Relaxed structures from a DFT study of Rh on B's site in BN (F-43m)

They can include metastable forms and reference structures, such as a clean host or a free molecule. Learned potentials proposed many of the starting structures, and made any amorphous part.

A periodic cell (B63N64Rh), relaxed in r2SCAN with forces of up to 0.33 eV/Å left:
128
Lattice="-7.2194 0 7.2194 0 7.2194 7.2194 -7.2194 7.2194 0" pbc="T T T"
B -3.607 3.607 0.005
B -3.62 1.806 1.82
B -5.413 3.596 1.818
B -1.809 3.622 1.821
B -3.6 5.413 1.82
N -2.71 2.709 2.719
N -4.511 4.509 2.717
N -6.318 6.316 2.7
N -8.121 8.122 2.702
B -5.418 1.801 3.635
B -7.225 3.621 3.604
B -3.611 3.609 3.621
B -5.416 5.416 3.611
B -1.802 5.418 3.636
B -10.817 7.214 3.603
B -7.219 7.218 3.604
B -3.622 7.222 3.603
B -9.023 9.022 3.613
B -5.417 9.023 3.606
B -7.214 10.815 3.601
N -4.515 2.704 4.525
N -6.319 4.517 4.511
N -2.704 4.513 4.525
N -8.122 6.317 4.508
N -4.517 6.319 4.513
N -9.923 8.118 4.513
N -6.318 8.121 4.507
N -8.119 9.922 4.512
B -7.283 1.888 5.396
B -9.045 3.632 5.412
B -5.418 3.618 5.419
B -7.222 5.417 5.416
B -3.614 5.42 5.419
B -9.021 7.216 5.417
B -5.418 7.222 5.417
B -10.823 9.019 5.42
B -7.217 9.02 5.416
B -3.632 9.044 5.413
B -9.019 10.822 5.42
B -5.394 10.806 5.412
B -7.153 12.547 5.393
N -6.328 2.72 6.32
N -8.126 4.517 6.317
N -4.514 4.517 6.319
N -9.922 6.312 6.318
N -6.319 6.318 6.318
N -2.715 6.329 6.324
N -11.722 8.108 6.323
N -8.119 8.119 6.319
N -4.518 8.126 6.318
N -9.923 9.923 6.319
N -6.313 9.921 6.317
N -8.108 11.72 6.322
B -9.103 1.886 7.22
B -7.229 3.618 7.229
B -3.611 3.609 7.218
B -9.024 5.414 7.227
B -5.418 5.418 7.225
B -10.82 7.209 7.23
B -7.219 7.218 7.226
B -3.618 7.229 7.229
B -12.612 9.048 7.232
B -9.021 9.02 7.225
B -5.415 9.023 7.228
B -7.208 10.82 7.23
B -5.333 12.549 7.216
B -9.046 12.608 7.235
N -8.135 2.73 8.131
N -9.924 4.516 8.134
N -6.32 4.516 8.126
N -11.713 6.303 8.127
N -8.121 6.317 8.129
N -4.516 6.32 8.126
N -9.921 8.118 8.126
N -6.319 8.12 8.129
N -2.726 8.133 8.129
N -11.716 9.942 8.119
N -8.118 9.921 8.126
N -4.514 9.922 8.133
N -9.944 11.714 8.119
N -6.304 11.711 8.13
N -13.431 8.228 8.228
N -8.223 13.431 8.225
B -7.22 1.823 9.034
B -5.415 3.614 9.024
B -7.22 5.417 9.035
B -3.614 5.414 9.024
B -12.614 7.219 9.036
B -9.021 7.217 9.035
B -5.418 7.22 9.035
B -1.822 7.219 9.035
B -10.825 9.024 9.023
B -7.218 9.02 9.036
B -9.024 10.824 9.023
B -7.221 12.613 9.035
N -8.121 4.521 9.943
N -9.918 6.316 9.942
N -6.318 6.317 9.939
N -11.722 8.122 9.931
N -8.121 8.12 9.938
N -4.52 8.12 9.942
N -13.538 9.934 9.927
N -9.93 9.929 9.916
N -6.318 9.919 9.943
N -11.728 11.728 9.917
N -8.12 11.721 9.93
N -9.935 13.537 9.93
B -9.036 9.037 10.815
B -10.829 10.828 10.821
B -12.621 12.621 10.815
B -9.022 12.635 10.825
B -7.22 7.219 10.854
N -9.974 8.14 11.69
N -11.735 9.922 11.717
N -8.138 9.972 11.694
N -13.52 11.682 11.69
N -9.923 11.735 11.716
N -11.686 13.518 11.693
N -8.104 6.333 11.778
N -6.334 8.104 11.777
B -9.109 7.285 12.612
B -10.807 12.612 12.632
B -12.552 14.373 12.614
N -8.404 8.406 13.392
N -13.256 13.251 13.393
N -9.983 9.983 13.538
N -11.671 11.67 13.539
Rh -7.216 7.224 14.186

A periodic cell (B63N64Rh, atomic moments summing to 1.7 μB), relaxed in r2SCAN with forces of up to 0.23 eV/Å left:
128
Lattice="-7.2194 0 7.2194 0 7.2194 7.2194 -7.2194 7.2194 0" pbc="T T T"
B -3.609 3.609 0
Rh -7.22 7.219 0.007
N -2.707 2.706 2.706
N -4.513 4.512 2.705
N -6.324 6.323 2.692
N -8.115 8.114 2.692
B -5.417 1.802 3.617
B -1.802 1.802 3.604
B -3.61 3.609 3.61
B -5.417 5.416 3.604
B -1.802 5.416 3.617
B -7.219 7.219 3.603
B -3.608 7.221 3.612
N -4.512 2.706 4.512
N -6.318 4.516 4.506
N -2.707 4.511 4.512
N -8.122 6.316 4.507
N -4.517 6.317 4.506
N -9.922 8.121 4.506
N -6.317 8.121 4.507
N -8.121 9.921 4.506
B -9.033 3.621 5.413
B -5.416 3.616 5.411
B -10.817 5.405 5.413
B -7.22 5.416 5.413
B -3.617 5.415 5.41
B -9.022 7.219 5.413
B -5.417 7.219 5.413
B -10.822 9.022 5.411
B -7.219 9.021 5.413
B -3.622 9.032 5.413
B -9.022 10.822 5.411
B -5.406 10.816 5.413
N -6.317 2.717 6.315
N -8.123 4.515 6.314
N -4.514 4.514 6.311
N -9.923 6.316 6.315
N -6.318 6.318 6.314
N -2.718 6.316 6.315
N -11.721 8.121 6.315
N -8.12 8.12 6.315
N -4.516 8.122 6.315
N -9.924 9.924 6.311
N -6.316 9.923 6.314
N -8.121 11.72 6.316
B -7.219 3.616 7.22
B -3.609 3.609 7.215
B -9.023 5.415 7.221
B -5.416 5.416 7.219
B -10.822 7.219 7.22
B -7.219 7.219 7.221
B -3.616 7.218 7.22
B -9.023 9.022 7.219
B -5.416 9.023 7.221
B -12.581 9.076 7.23
B -7.219 10.822 7.22
B -9.076 12.581 7.23
N -8.121 2.717 8.12
N -9.924 4.513 8.124
N -6.316 4.515 8.122
N -11.721 6.317 8.12
N -8.121 6.317 8.122
N -4.515 6.315 8.123
N -9.923 8.122 8.123
N -6.317 8.121 8.122
N -2.718 8.12 8.12
N -8.123 9.922 8.122
N -4.514 9.924 8.124
N -11.696 9.962 8.12
N -9.962 11.695 8.12
N -6.318 11.721 8.12
N -13.337 8.32 8.273
N -8.32 13.337 8.272
B -9.023 3.615 9.029
B -5.406 3.621 9.028
B -10.823 5.415 9.028
B -7.219 5.416 9.027
B -3.622 5.406 9.028
B -9.022 7.219 9.028
B -5.417 7.219 9.028
B -10.817 9.032 9.028
B -7.219 9.021 9.028
B -3.616 9.023 9.028
B -9.032 10.817 9.028
B -5.416 10.822 9.028
B -12.587 7.246 9.053
B -14.412 9.071 9.053
B -7.247 12.586 9.054
B -9.07 14.412 9.053
N -8.121 4.516 9.93
N -9.922 6.316 9.93
N -6.316 6.316 9.93
N -8.122 8.122 9.93
N -4.516 8.121 9.93
N -9.927 9.926 9.927
N -6.317 9.922 9.93
N -11.732 11.731 9.927
N -11.7 8.127 9.953
N -13.531 9.957 9.952
N -8.127 11.7 9.953
N -9.957 13.53 9.952
B -7.219 7.219 10.837
B -12.629 9.029 10.837
B -9.03 9.03 10.822
B -14.436 10.83 10.831
B -10.829 10.829 10.83
B -7.222 10.827 10.831
B -12.628 12.628 10.823
B -9.029 12.628 10.837
B -10.83 14.436 10.831
N -8.115 6.322 11.744
N -9.954 8.128 11.706
N -6.323 8.115 11.744
N -11.732 9.926 11.728
N -8.128 9.954 11.706
N -13.53 11.703 11.706
N -9.926 11.731 11.729
N -11.704 13.529 11.706
B -9.07 7.245 12.608
B -7.247 9.069 12.608
B -14.411 12.588 12.608
B -12.589 14.411 12.608
N -8.32 8.319 13.387
N -13.339 13.338 13.388
N -9.962 9.961 13.536
N -11.696 11.695 13.536
B -9.077 9.076 14.425
B -12.58 12.58 14.425

A periodic cell (B63N64Rh, charge +2), relaxed in r2SCAN with forces of up to 0.20 eV/Å left:
128
Lattice="-7.2194 0 7.2194 0 7.2194 7.2194 -7.2194 7.2194 0" pbc="T T T"
B -3.612 3.609 0.005
Rh -7.222 7.217 0.035
B -3.621 1.811 1.811
B -5.41 3.602 1.811
B -1.814 3.617 1.81
B -3.604 5.408 1.81
B -1.867 0.007 1.86
B -0.007 1.863 1.859
B -5.358 7.213 1.86
N -2.71 2.708 2.705
N -4.513 4.512 2.705
N -6.322 6.319 2.706
N -8.122 8.119 2.706
B -3.615 0.01 3.611
B -5.411 1.812 3.601
B -1.814 1.812 3.617
B -7.212 3.607 3.612
B -3.612 3.609 3.609
B -0.01 3.612 3.612
B -9.03 5.41 3.627
B -5.41 5.407 3.617
B -1.813 5.408 3.601
B -7.222 7.219 3.621
B -3.611 7.209 3.612
B -5.414 9.028 3.627
N -4.513 2.708 4.509
N -6.318 4.512 4.51
N -2.71 4.512 4.509
N -8.125 6.316 4.512
N -4.515 6.314 4.51
N -9.929 8.124 4.51
N -6.32 8.121 4.511
N -8.126 9.926 4.51
B -5.367 0.01 5.361
B -3.604 1.811 5.407
B -7.214 1.855 5.36
B -9.029 3.622 5.414
B -5.411 3.617 5.407
B -1.814 3.602 5.407
B -10.819 5.411 5.414
B -7.219 5.416 5.417
B -3.621 5.408 5.407
B -0.009 5.366 5.362
B -9.024 7.221 5.417
B -5.42 7.216 5.417
B -1.857 7.21 5.362
B -7.224 9.022 5.417
B -3.625 9.027 5.415
B -5.415 10.816 5.414
N -6.32 2.71 6.316
N -8.124 4.513 6.315
N -4.516 4.512 6.312
N -9.928 6.317 6.315
N -6.32 6.317 6.315
N -2.713 6.317 6.315
N -11.731 8.121 6.315
N -8.125 8.122 6.315
N -4.516 8.121 6.315
N -9.929 9.926 6.313
N -6.32 9.925 6.316
N -8.124 11.729 6.315
B -5.362 1.86 7.205
B -7.222 3.622 7.218
B -3.613 3.61 7.205
B -9.024 5.417 7.222
B -5.42 5.417 7.217
B -1.864 5.359 7.205
B -10.819 7.22 7.218
B -7.222 7.22 7.219
B -3.624 7.218 7.219
B -9.024 9.022 7.217
B -5.419 9.021 7.222
B -1.861 9.077 7.219
B -7.223 10.817 7.219
B -5.363 12.58 7.219
N -8.122 2.708 8.117
N -9.929 4.512 8.121
N -6.319 4.513 8.12
N -11.732 6.319 8.117
N -8.124 6.317 8.12
N -4.516 6.316 8.12
N -9.929 8.123 8.121
N -6.32 8.121 8.12
N -2.712 8.12 8.118
N -8.125 9.926 8.121
N -4.515 9.927 8.121
N -11.71 9.95 8.13
N -9.953 11.707 8.13
N -6.322 11.729 8.117
N -13.373 8.286 8.277
N -8.291 13.372 8.279
B -5.416 3.627 9.029
B -7.224 5.417 9.021
B -3.63 5.413 9.029
B -9.024 7.217 9.022
B -5.42 7.222 9.022
B -10.814 9.027 9.03
B -7.219 9.021 9.022
B -9.028 10.812 9.029
B -7.217 12.573 9.081
N -8.125 4.512 9.924
N -9.929 6.315 9.924
N -6.319 6.317 9.924
N -8.125 8.122 9.924
N -4.515 8.124 9.925
N -9.927 9.926 9.928
N -6.318 9.927 9.924
N -13.534 9.95 9.949
N -11.734 11.732 9.928
N -11.71 8.128 9.95
N -8.13 11.706 9.951
N -9.954 13.53 9.95
B -5.416 5.413 10.816
B -7.222 7.219 10.816
B -9.028 9.026 10.817
B -10.831 10.829 10.831
N -8.124 6.317 11.725
N -9.948 8.127 11.711
N -6.32 8.122 11.725
N -11.733 9.927 11.733
N -8.129 9.946 11.711
N -13.535 11.713 11.712
N -9.929 11.73 11.733
N -11.715 13.53 11.711
N -8.266 8.263 13.386
N -13.394 13.395 13.385
N -9.949 9.946 13.533
N -11.714 11.711 13.533

A periodic cell (B63N64Rh, charge -2, atomic moments summing to 1.6 μB), relaxed in r2SCAN:
128
Lattice="-7.2194 0 7.2194 0 7.2194 7.2194 -7.2194 7.2194 0" pbc="T T T"
N -2.707 2.706 2.708
N -4.513 4.512 2.708
N -6.32 6.32 2.712
N -8.118 8.118 2.712
B -3.61 3.609 3.613
B -5.421 5.421 3.608
B -7.219 7.219 3.605
B -9.018 9.017 3.609
N -4.513 2.705 4.516
N -6.317 4.514 4.512
N -2.706 4.513 4.516
N -8.123 6.315 4.513
N -4.514 6.317 4.512
N -9.925 8.121 4.512
N -6.315 8.123 4.513
N -8.122 9.924 4.512
B -5.421 3.608 5.422
B -7.221 5.412 5.414
B -3.608 5.421 5.422
B -9.026 7.216 5.414
B -5.413 7.221 5.414
B -10.83 9.016 5.422
B -7.217 9.025 5.414
B -9.017 10.829 5.422
N -6.323 2.717 6.32
N -8.125 4.515 6.315
N -4.513 4.513 6.317
N -9.924 6.313 6.315
N -6.318 6.317 6.318
N -2.717 6.322 6.32
N -11.722 8.115 6.32
N -8.121 8.12 6.318
N -4.515 8.124 6.315
N -9.925 9.924 6.317
N -6.314 9.923 6.315
N -8.116 11.72 6.32
B -7.223 3.607 7.224
B -9.027 5.412 7.222
B -5.413 5.413 7.223
B -10.832 7.215 7.224
B -7.219 7.219 7.222
B -3.607 7.222 7.224
B -9.025 9.025 7.224
B -5.412 9.026 7.222
B -10.829 10.828 7.229
B -7.216 10.831 7.224
B -12.618 9.041 7.255
B -9.04 12.616 7.255
N -8.121 2.722 8.122
N -9.924 4.514 8.126
N -6.315 4.515 8.124
N -11.717 6.317 8.122
N -8.121 6.317 8.122
N -4.515 6.315 8.124
N -9.924 8.123 8.124
N -6.318 8.12 8.122
N -2.721 8.12 8.122
N -8.123 9.923 8.124
N -4.514 9.924 8.126
N -11.701 9.956 8.121
N -9.957 11.701 8.121
N -6.317 11.716 8.122
N -13.358 8.303 8.304
N -8.3 13.354 8.303
B -9.018 3.611 9.023
B -10.827 5.42 9.023
B -7.218 5.413 9.03
B -12.623 7.248 9.033
B -9.026 7.22 9.03
B -5.413 7.218 9.03
B -14.41 9.036 9.034
B -10.827 9.029 9.032
B -7.22 9.025 9.03
B -3.611 9.018 9.023
B -12.629 10.831 9.032
B -9.029 10.827 9.032
B -5.42 10.826 9.023
B -10.831 12.628 9.032
B -7.248 12.622 9.033
B -9.034 14.409 9.033
N -8.121 4.514 9.929
N -9.924 6.317 9.929
N -6.315 6.315 9.926
N -8.124 8.123 9.926
N -4.514 8.121 9.929
N -9.928 9.928 9.924
N -6.317 9.923 9.929
N -11.73 11.73 9.924
N -11.703 8.122 9.954
N -13.536 9.955 9.954
N -8.121 11.702 9.954
N -9.954 13.536 9.954
B -9.017 5.421 10.837
B -10.833 7.23 10.827
B -7.219 7.219 10.84
B -12.628 9.03 10.831
B -9.033 9.033 10.826
B -5.422 9.016 10.838
B -14.427 10.824 10.827
B -10.829 10.829 10.83
B -7.231 10.833 10.827
B -12.625 12.624 10.826
B -9.03 12.627 10.831
B -10.825 14.427 10.827
N -8.116 6.322 11.73
N -9.965 8.125 11.692
N -6.322 8.116 11.73
N -11.732 9.926 11.728
N -8.125 9.966 11.692
N -13.533 11.691 11.692
N -9.926 11.731 11.728
N -11.693 13.532 11.693
B -9.054 7.266 12.619
B -10.834 9.037 12.631
B -7.266 9.055 12.619
B -12.621 10.824 12.631
B -9.037 10.833 12.631
B -14.392 12.602 12.619
B -10.824 12.62 12.631
B -12.604 14.391 12.619
N -8.363 8.367 13.337
N -13.295 13.289 13.338
N -9.972 9.972 13.54
N -11.686 11.685 13.54
Rh -7.22 7.218 14.343
B -9.047 9.049 14.417
B -10.829 10.828 14.43
B -12.611 12.608 14.417

A periodic cell (B63N64Rh, charge -4), relaxed in r2SCAN with forces of up to 0.49 eV/Å left:
128
Lattice="-7.2194 0 7.2194 0 7.2194 7.2194 -7.2194 7.2194 0" pbc="T T T"
N -2.706 2.705 2.704
N -4.514 4.512 2.703
N -6.317 6.317 2.724
N -8.121 8.121 2.724
B -3.61 3.61 3.61
B -5.424 5.423 3.608
B -7.22 7.219 3.602
B -9.014 9.014 3.609
N -4.513 2.705 4.511
N -6.317 4.513 4.512
N -2.706 4.512 4.511
N -8.124 6.315 4.514
N -4.514 6.316 4.511
N -9.925 8.121 4.511
N -6.315 8.123 4.513
N -8.121 9.924 4.511
B -5.423 3.609 5.425
B -7.223 5.409 5.411
B -3.608 5.423 5.425
B -9.029 7.216 5.411
B -5.409 7.223 5.411
B -10.829 9.014 5.426
B -7.216 9.028 5.41
B -9.014 10.83 5.426
N -6.315 2.728 6.316
N -8.123 4.514 6.314
N -4.512 4.512 6.315
N -9.924 6.315 6.315
N -6.317 6.316 6.316
N -2.728 6.315 6.316
N -11.711 8.123 6.317
N -8.121 8.121 6.317
N -4.515 8.124 6.315
N -9.926 9.926 6.315
N -6.315 9.923 6.314
N -8.122 11.709 6.317
B -7.218 3.601 7.221
B -9.029 5.409 7.216
B -5.409 5.409 7.224
B -10.837 7.22 7.221
B -7.219 7.218 7.22
B -3.602 7.219 7.22
B -12.644 9.015 7.245
B -9.03 9.029 7.223
B -5.411 9.029 7.217
B -10.828 10.829 7.234
B -7.219 10.836 7.221
B -9.014 12.642 7.244
N -8.119 2.726 8.12
N -9.925 4.513 8.12
N -6.315 4.515 8.123
N -11.713 6.319 8.119
N -8.121 6.317 8.119
N -4.514 6.315 8.123
N -9.923 8.123 8.123
N -6.318 8.12 8.12
N -2.726 8.118 8.12
N -8.124 9.922 8.123
N -4.513 9.925 8.12
N -11.696 9.961 8.121
N -9.962 11.697 8.121
N -6.32 11.713 8.12
N -13.315 8.344 8.349
N -8.344 13.313 8.349
B -9.015 3.609 9.016
B -10.829 5.424 9.015
B -7.215 5.409 9.03
B -12.645 7.243 9.015
B -9.029 7.222 9.03
B -5.409 7.215 9.03
B -14.415 9.012 9.014
B -10.834 9.031 9.034
B -7.223 9.029 9.03
B -3.609 9.014 9.015
B -12.626 10.824 9.034
B -9.032 10.832 9.034
B -5.425 10.828 9.015
B -10.825 12.625 9.035
B -7.243 12.645 9.015
B -9.013 14.414 9.016
N -8.122 4.512 9.923
N -9.926 6.316 9.924
N -6.315 6.314 9.923
N -8.124 8.124 9.922
N -4.513 8.121 9.924
N -9.927 9.926 9.926
N -6.317 9.926 9.925
N -11.731 11.729 9.927
N -11.694 8.122 9.964
N -13.536 9.963 9.964
N -8.123 11.693 9.964
N -9.963 13.535 9.963
B -9.014 5.424 10.829
B -10.829 7.235 10.831
B -7.22 7.219 10.836
B -12.626 9.032 10.826
B -9.031 9.031 10.835
B -5.424 9.014 10.829
B -14.421 10.829 10.831
B -10.829 10.828 10.832
B -7.237 10.828 10.832
B -12.626 12.626 10.834
B -9.032 12.625 10.826
B -10.829 14.421 10.831
N -8.121 6.317 11.709
N -9.963 8.12 11.695
N -6.317 8.12 11.709
N -11.731 9.927 11.73
N -8.121 9.962 11.695
N -13.537 11.695 11.694
N -9.927 11.731 11.73
N -11.696 13.536 11.695
B -9.013 7.243 12.647
B -10.825 9.032 12.628
B -7.241 9.01 12.649
B -12.626 10.834 12.628
B -9.033 10.824 12.628
B -14.416 12.646 12.648
B -10.834 12.625 12.628
B -12.646 14.416 12.648
N -8.352 8.352 13.311
N -13.307 13.305 13.309
N -9.964 9.963 13.536
N -11.692 11.692 13.536
Rh -7.218 7.218 14.423
B -9.008 9.008 14.419
B -10.828 10.828 14.418
B -12.65 12.65 14.418

A periodic cell (B63N64Rh, charge -3, atomic moments summing to 0.8 μB), relaxed in r2SCAN:
128
Lattice="-7.2194 0 7.2194 0 7.2194 7.2194 -7.2194 7.2194 0" pbc="T T T"
N -2.706 2.705 2.706
N -4.513 4.513 2.706
N -6.318 6.319 2.723
N -8.119 8.119 2.722
B -3.609 3.61 3.611
B -5.421 5.424 3.611
B -7.218 7.22 3.607
B -9.015 9.016 3.61
N -4.513 2.705 4.514
N -6.316 4.513 4.514
N -2.706 4.513 4.513
N -8.123 6.314 4.515
N -4.512 6.316 4.514
N -9.926 8.121 4.514
N -6.314 8.124 4.516
N -8.122 9.924 4.514
B -5.421 3.605 5.425
B -7.221 5.411 5.414
B -3.607 5.423 5.425
B -9.027 7.216 5.414
B -5.41 7.222 5.413
B -10.834 9.016 5.425
B -7.216 9.028 5.413
B -9.015 10.83 5.424
N -6.32 2.718 6.321
N -8.124 4.515 6.315
N -4.512 4.512 6.317
N -9.923 6.314 6.315
N -6.317 6.317 6.318
N -2.719 6.318 6.32
N -11.723 8.117 6.321
N -8.121 8.121 6.318
N -4.514 8.123 6.315
N -9.926 9.924 6.317
N -6.314 9.923 6.315
N -8.12 11.716 6.32
B -7.221 3.604 7.224
B -9.027 5.411 7.22
B -5.41 5.411 7.225
B -10.835 7.216 7.225
B -7.219 7.219 7.222
B -3.603 7.219 7.221
B -9.027 9.027 7.225
B -5.41 9.027 7.218
B -10.826 10.831 7.234
B -7.218 10.834 7.221
B -9.022 12.633 7.25
B -12.62 9.04 7.265
N -8.118 2.725 8.12
N -9.925 4.513 8.123
N -6.314 4.515 8.124
N -11.714 6.32 8.12
N -8.12 6.317 8.121
N -4.514 6.314 8.124
N -9.923 8.124 8.124
N -6.317 8.12 8.122
N -2.719 8.118 8.118
N -8.123 9.923 8.125
N -4.513 9.924 8.122
N -11.695 9.962 8.125
N -9.956 11.701 8.123
N -6.319 11.716 8.119
N -13.33 8.335 8.345
N -8.308 13.343 8.322
B -9.015 3.609 9.017
B -10.829 5.423 9.017
B -7.218 5.41 9.03
B -12.638 7.246 9.022
B -9.028 7.22 9.03
B -5.41 7.216 9.03
B -14.412 9.025 9.025
B -10.829 9.029 9.038
B -7.222 9.027 9.03
B -3.607 9.016 9.017
B -12.628 10.828 9.038
B -9.029 10.829 9.034
B -5.421 10.829 9.017
B -10.828 12.627 9.033
B -7.242 12.634 9.027
B -9.022 14.412 9.029
N -8.122 4.513 9.925
N -9.925 6.316 9.925
N -6.314 6.314 9.924
N -8.124 8.124 9.924
N -4.513 8.121 9.926
N -9.925 9.928 9.927
N -6.316 9.924 9.926
N -11.729 11.731 9.927
N -11.693 8.121 9.964
N -13.537 9.965 9.965
N -8.12 11.7 9.959
N -9.957 13.536 9.957
B -9.015 5.423 10.83
B -10.829 7.233 10.831
B -7.221 7.216 10.837
B -12.625 9.033 10.83
B -9.034 9.029 10.832
B -5.422 9.016 10.835
B -14.424 10.828 10.832
B -10.828 10.828 10.833
B -7.232 10.832 10.829
B -12.628 12.622 10.832
B -9.029 12.626 10.83
B -10.825 14.425 10.829
N -8.12 6.318 11.711
N -9.964 8.12 11.694
N -6.319 8.118 11.72
N -11.73 9.927 11.732
N -8.122 9.966 11.692
N -13.537 11.692 11.692
N -9.926 11.731 11.73
N -11.692 13.534 11.694
B -9.016 7.248 12.636
B -10.825 9.032 12.629
B -7.262 9.043 12.619
B -12.625 10.831 12.629
B -9.035 10.828 12.631
B -14.412 12.636 12.634
B -10.829 12.622 12.632
B -12.617 14.394 12.618
N -8.342 8.349 13.316
N -13.316 13.308 13.314
N -9.965 9.966 13.538
N -11.692 11.693 13.538
Rh -7.209 7.224 14.412
B -9.014 9.022 14.413
B -10.829 10.829 14.423
B -12.641 12.644 14.416

A periodic cell (B63N64Rh, charge -1, atomic moments summing to 2.5 μB), relaxed in r2SCAN with forces of up to 0.50 eV/Å left:
128
Lattice="-7.2194 0 7.2194 0 7.2194 7.2194 -7.2194 7.2194 0" pbc="T T T"
Rh -7.22 7.219 0.002
N -2.706 2.705 2.706
N -4.513 4.513 2.705
N -6.319 6.319 2.712
N -8.119 8.118 2.712
B -3.61 3.609 3.61
B -5.418 5.417 3.611
B -7.219 7.219 3.61
B -9.021 9.021 3.611
N -4.512 2.706 4.513
N -6.316 4.513 4.513
N -2.707 4.512 4.512
N -8.124 6.314 4.512
N -4.514 6.316 4.513
N -9.925 8.122 4.513
N -6.315 8.123 4.512
N -8.122 9.925 4.513
B -5.417 3.609 5.419
B -7.22 5.414 5.415
B -3.61 5.417 5.418
B -9.024 7.218 5.415
B -5.414 7.22 5.415
B -10.829 9.02 5.419
B -7.218 9.024 5.415
B -9.021 10.829 5.419
N -6.319 2.71 6.319
N -8.123 4.512 6.314
N -4.514 4.514 6.315
N -9.926 6.315 6.314
N -6.317 6.317 6.317
N -2.711 6.318 6.319
N -11.728 8.119 6.318
N -8.121 8.12 6.317
N -4.512 8.123 6.314
N -9.925 9.924 6.315
N -6.316 9.926 6.314
N -8.119 11.727 6.319
B -7.219 3.606 7.22
B -9.025 5.413 7.218
B -5.414 5.414 7.222
B -10.832 7.219 7.22
B -7.219 7.218 7.221
B -3.607 7.218 7.22
B -9.025 9.024 7.222
B -5.414 9.025 7.218
B -10.829 10.828 7.223
B -7.22 10.831 7.221
B -12.601 9.057 7.251
B -9.057 12.6 7.251
N -8.118 2.71 8.117
N -9.925 4.513 8.121
N -6.316 4.513 8.123
N -11.728 6.32 8.118
N -8.122 6.316 8.12
N -4.513 6.315 8.123
N -9.925 8.122 8.123
N -6.317 8.121 8.12
N -2.711 8.117 8.118
N -8.123 9.925 8.122
N -4.514 9.925 8.12
N -11.697 9.961 8.124
N -9.961 11.696 8.124
N -6.321 11.728 8.118
N -13.337 8.321 8.323
N -8.321 13.336 8.322
B -9.022 3.607 9.02
B -10.83 5.416 9.02
B -7.22 5.412 9.026
B -9.026 7.218 9.026
B -5.413 7.219 9.026
B -10.822 9.03 9.032
B -7.219 9.025 9.026
B -3.608 9.022 9.02
B -12.627 10.836 9.032
B -9.031 10.821 9.032
B -5.417 10.83 9.02
B -10.837 12.627 9.032
B -12.601 7.251 9.06
B -14.407 9.057 9.06
B -7.251 12.6 9.06
B -9.057 14.407 9.059
N -8.125 4.512 9.923
N -9.926 6.313 9.924
N -6.316 6.315 9.922
N -8.123 8.122 9.923
N -4.512 8.124 9.923
N -9.926 9.926 9.927
N -6.314 9.926 9.924
N -11.732 11.731 9.927
N -11.696 8.124 9.961
N -13.534 9.961 9.961
N -8.124 11.696 9.961
N -9.962 13.533 9.96
B -9.022 5.416 10.83
B -10.829 7.222 10.83
B -7.219 7.219 10.832
B -12.627 9.031 10.837
B -9.029 9.029 10.823
B -5.417 9.021 10.83
B -14.435 10.829 10.829
B -10.829 10.829 10.829
B -7.223 10.828 10.83
B -12.629 12.628 10.823
B -9.031 12.626 10.837
B -10.829 14.435 10.83
N -8.119 6.319 11.725
N -9.961 8.124 11.696
N -6.319 8.119 11.725
N -11.73 9.927 11.73
N -8.124 9.961 11.696
N -13.534 11.696 11.696
N -9.928 11.73 11.73
N -11.697 13.533 11.696
B -9.058 7.251 12.601
B -10.836 9.031 12.628
B -7.252 9.057 12.601
B -12.626 10.822 12.628
B -9.032 10.835 12.628
B -14.406 12.6 12.601
B -10.822 12.626 12.628
B -12.601 14.406 12.601
N -8.323 8.323 13.335
N -13.335 13.334 13.335
N -9.96 9.96 13.534
N -11.697 11.697 13.534
B -9.058 9.057 14.406
B -10.829 10.828 14.433
B -12.6 12.6 14.406
